Computed values

Formula  Space group  Case  Theory  Remark  Result  experimental value
In2AuZr5  P4/mmm, tetragonal  -  PBEsol  -  bulk elastic modulus 113 GPa  -
(10-12) In3Zr10Sb3 surface  P-62m, hexagonal  -  r2SCAN  -  γ_surf 1.52 J m-2  -
Sr4CdTl3  I4/mmm  -  PBEsol  -  mean atomic volume 32.2 Å³ per atom  -
AlMoSi  I4mm, tetragonal  -  r2SCAN  -  formation enthalpy -0.31 eV atom⁻¹  -
LaKSiSe4  P21, monoclinic  -  HSE06  -  calculated E_gap 3.10 eV  -
Sc3S4  C2/m  -  r2SCAN+rVV10, from the optical spectrum  -  Drude plasma frequency 3.13 eV  -
(111) Au2AsP2 surface  C2/m, monoclinic  -  r2SCAN  -  γ_surf 0.72 J m-2  -
TaReSi  P-62m  -  r2SCAN+rVV10  -  calculated E_gap 0.00 eV  TaReSi (Ima2): band gap = 0 eV (a metal, no gap)
Cu3PSe3S  Cm, monoclinic  -  ensemble Monte Carlo (on r2SCAN's valleys corrected by HSE06)  -  electron drift velocity v_d at E = 20 kV/cm 0.565 10⁷ cm/s  -
RhSbS  P213  (210) surface  r2SCAN+rVV10  -  γ_surf 1.60 J m-2  -
Ca3MoO6  P21/c  -  r2SCAN+rVV10  -  formation enthalpy -3.00 eV atom⁻¹  -
(061) SnCu2Th2 surface  Cmmm, orthorhombic  -  r2SCAN  -  workfunction 3.48 eV  -
Lu2CaO4  Pnma, orthorhombic  -  r2SCAN  -  ρ_calc 8.20 g cm⁻³; E_compound − E_competing phases 32 meV per atom; cohesive energy of the solid 6.80 eV atom⁻¹  density = 8.09 g/cm³ (CaFe2O4 type, single crystal, X-ray diffraction)
Al9Co3Y2  Cmcm, orthorhombic  -  phonons alone in r2SCAN, at 300 K  -  r2SCAN electron mean free path at 300 K, including any spin-orbit correction 7.7 nm; phonon contribution to the electrical resistivity at 300 K 35.38 uOhm cm  -
Ni3Mg2O5  Immm, orthorhombic  -  r2SCAN+U  without scattering by spins  κ_L along a at 300 K (BTE, r2SCAN+U) 32.10 W/m·K; r2SCAN+U phonon thermal conductivity in the b direction at 300 K from the Boltzmann transport equation 23.24 W/m·K; lattice thermal conductivity along the c axis at 300 K (BTE, r2SCAN+U) 28.35 W/m·K; largest principal value of the r2SCAN+U BTE lattice thermal conductivity tensor at 300 K 32.10 W/m·K; directionally averaged isotopically pure lattice thermal conductivity κ_lat at 300 K from the Boltzmann transport equation with r²SCAN+U 28.69 W/m·K  -
Hf2Se3  Cc  -  r2SCAN+rVV10  -  shear modulus of elasticity 49 GPa; Young's modulus of elasticity 122 GPa  -